Ge1 N4 Si1 Sn1 [No. 8] by DFT-PBEsol -> directional harmonic mean hole mass ⟨1/mh*⟩⁻¹ 0.647 m₀, polycrystalline shear modulus in the Voigt-Reuss-Hill approximation 156.6 GPa, modulus of elasticity (Hill average) 382.3 GPa
cubic BaSnO3 [No. 221], +0.75% axial strain in the [110] direction by DFT-PBEsol -> lowest optical-branch frequency at the BZ center (negative for an imaginary mode) 121.5 cm^-1
Ge1 Ni1 Pd1 [No. 129], (001) biaxial strain, ε = -1.5% by DFT-PBEsol -> D(E) averaged from about 0.2 eV below to about 0.2 eV above EF 0.169 states/eV per atom, energy relative to the unstrained structure 5.426 meV per atom, average in-plane stress (tensile positive) -4.301 GPa
tetragonal PbTiO3, -0.75% axial strain in the [001] direction by DFT-PBE -> theoretical minimum direct energy gap 2.900 eV
CaGaAl2As [P3m1] by PET-OMAD-S (machine-learned potential) -> formation enthalpy -0.41 eV atom⁻¹
In1 Ni2 Sb1 [No. 4] by MACE-MPA-0 (machine-learned potential) -> lowest optical-branch frequency at the BZ center (negative for an imaginary mode) 50.49 cm^-1
NaCsGeF6 [F-43m], on the lattice of NaTlGeF6 by PET-MAD-S 1.6 (machine-learned potential) (remark: without LO-TO splitting) -> ω_max(Γ) 602 cm^-1
Fe1 Nb1 O6 Pb2 [No. 123], (001) biaxial strain, ε = +1.6% by SCAN -> D(E) averaged from about 0.2 eV below to about 0.2 eV above EF 0.092 states/eV per atom, spin polarization near the Fermi level -55.23 %, largest local magnetic moment (spin contribution) 4.135 Bohr magnetons; vs experiment: unstrained PbFe0.5Nb0.5O3 (alloy, rhombohedral perovskite, R3): ordered moment 0.8 μB (polycrystal, for Fe, 77 K, neutron diffraction)
Pb1 S1 Se1 Zn1 [No. 160] by GLLB-SC -> directional harmonic mean hole mass ⟨1/mh*⟩⁻¹ 0.740 m₀
GaAlP2 [P-4m2] by DFT (r2SCAN) -> formation enthalpy -0.63 eV atom⁻¹
Pt2 W1 [No. 71] by vdW-DF-cx -> D(E) averaged from about 0.2 eV below to about 0.2 eV above EF 0.558 states/eV per atom, average Fermi velocity 5.617 10⁵ m/s
TiMo [Cmmm], -0.5% uniaxial strain along [010] by DFT-PBE -> maximum first-shell bond length around titanium 3.179 Å, average transverse strain 0.190 %
SiO2 [P6422] by BKS (force field) -> V/N 13.8 Å³/atom; vs experiment: volume 13.23 Å³/atom (diffraction)
Ti2GeSi3 [P2/c], +1% biaxial strain in the (001) plane by DFT-PBEsol -> maximum first-shell bond length around titanium 3.263 Å, out-of-plane strain normal to (001) -0.245 %
Pb2HfTiO6 [Amm2] by DFT-PBEsol -> formation enthalpy -2.46 eV atom⁻¹
ordered Hf0.5Ti0.5S2, freestanding sheet, both in-plane lattice constants changed by +2% by DFT-PBE -> average nearest-neighbor distance 2.485 Å, vertical distance between the top and bottom atoms 2.841 Å, min. Hf–1NN distance 2.552 Å, maximum first-shell bond length around hafnium 2.557 Å
ordered Mo0.5W0.5SeTe [No. 187] by rev-vdW-DF2 -> V/N 22.9 Å³/atom
Hf2 O9 Pb3 Sn1 [No. 6] by DFT (r2SCAN) (remark: doubtful) -> me* 0.36 m₀
Bi2 Ge1 Te4 [No. 119] by DFT-PBE -> V/N 34.2 Å³/atom; vs experiment: Bi2 Ge1 Te4 (R-3m): volume 29.61 Å³/atom (diffraction)
Zn2SnGeO6 [R3], +2.4% biaxial strain in the (0001) plane, other dimensions held by DFT (LDA) -> average nearest-neighbor distance 1.957 Å, min. Ge–1NN distance 1.898 Å, maximum first-shell bond length around germanium 1.974 Å
wurtzite InN, (0001) biaxial strain, ε = -1.5% by GFN1-xTB (tight binding) -> energy relative to the unstrained structure 3.295 meV per atom, average in-plane stress (tensile positive) -2.045 GPa
L12 LaTl3 by DFT-PBE -> second-order elastic constant C44 23.49 GPa, polycrystalline Poisson's ratio ν (Hill average) 0.307, speed of sound (longitudinal, polycrystalline) 2.577 km/s, polycrystalline shear wave velocity 1.361 km/s, Debye temperature from elastic constants 146.8 K
Au1 In1 [No. 123], +1% axial strain in the [001] direction by revPBE+D3(BJ) -> V/N 20.0 Å³/atom
Sc4InN5 [R-3m] by DFT-PBE (remark: doubtful: it includes the strain energy of another functional's geometry) -> formation enthalpy -1.49 eV atom⁻¹